{"compound": "Cs2TeO2F4", "space_group": "I4/mmm", "system": "at 3 gigapascals", "method": "vdW-DF3-opt1", "calculated minimum direct band gap [eV]": 3.335}
{"compound": "SnO", "space_group": "Pca2_1", "system": "uniaxial strain ∥ [100]: +1.5%", "method": "DSH", "calculated minimum direct band gap [eV]": 2.920, "optical transition energy (median) [eV]": 5.371, "lab value": "unstrained SnO (P4/nmm): smallest direct gap = 2.5 eV"}
{"compound": "C2N2S3", "space_group": "Pnma", "system": "at 8 GPa", "method": "HSE12s", "calculated minimum direct band gap [eV]": 3.417, "orientationally averaged effective hole mass (harmonic average) [m₀]": 1.571}
{"compound": "C10H6N2O4", "space_group": "P-1", "system": "at 4.5 gigapascals", "method": "DD-RSH-CAM", "calculated minimum direct band gap [eV]": 3.511}
{"compound": "TiZrMg2O6", "space_group": "R3", "method": "HSE06", "calculated minimum direct band gap [eV]": 5.258}
{"compound": "Al4In2As5P", "space_group": "P3m1", "method": "r²SCAN+D3(BJ)", "calculated minimum direct band gap [eV]": 1.451}
{"compound": "fcc Ar", "method": "HSE06+D3", "calculated minimum direct band gap [eV]": 10.16, "Hill-averaged shear modulus G_H [GPa]": 1.04, "aggregate Young's modulus Y (VRH) [GPa]": 2.66, "elastic constant C11 [GPa]": 2.84, "elastic constant C12 [GPa]": 1.59, "elastic constant C44 [GPa]": 1.46, "lab value": "band gap = 14.16 eV (limit of the j=3/2 exciton series), shear modulus = 1 GPa (solid, 76.8 K, Hill average of single-crystal elastic constants), Young's modulus = 2.6 GPa (solid, 76.8 K, Hill average of single-crystal elastic constants), C11 = 4.39 GPa (solid, single crystal, 0 K, ultrasonic pulse echo), C12 = 2.39 GPa (fcc, 10 K), C44 = 2.25 GPa (fcc, 10 K)"}
{"compound": "Sn2S3", "space_group": "R-3", "method": "HSE06", "calculated minimum direct band gap [eV]": 1.288}
{"compound": "C6H8N2S2", "space_group": "P2_1/c", "system": "at 4.5 gigapascals", "method": "HISS+SOC", "calculated minimum direct band gap [eV]": 2.329}
{"compound": "C18H16Cl2N4Pd", "space_group": "P-1", "method": "DD-r²SCANH", "calculated minimum direct band gap [eV]": 5.823}
{"compound": "Li2UF8", "space_group": "I4/mmm", "method": "HSEsol", "calculated minimum direct band gap [eV]": 4.715}
{"compound": "CSe2", "space_group": "Cmce", "method": "r2SCAN", "calculated minimum direct band gap [eV]": 2.709}
{"compound": "C10H8As3O6V", "space_group": "C2", "method": "HSE06+D3(BJ)", "calculated minimum direct band gap [eV]": 2.625}
{"compound": "TaAg2LiSe4", "space_group": "I-4", "method": "evGW0@r²SCAN", "calculated minimum direct band gap [eV]": 2.829}
{"compound": "ordered AlSe0.5S0.5", "space_group": "Cm", "method": "rev-vdW-DF2", "calculated minimum direct band gap [eV]": 2.312}
{"compound": "C18H4F4N4S4", "space_group": "P-1", "method": "HSE06+D3", "calculated minimum direct band gap [eV]": 2.308, "orientationally averaged effective hole mass (harmonic average) [m₀]": 2.950}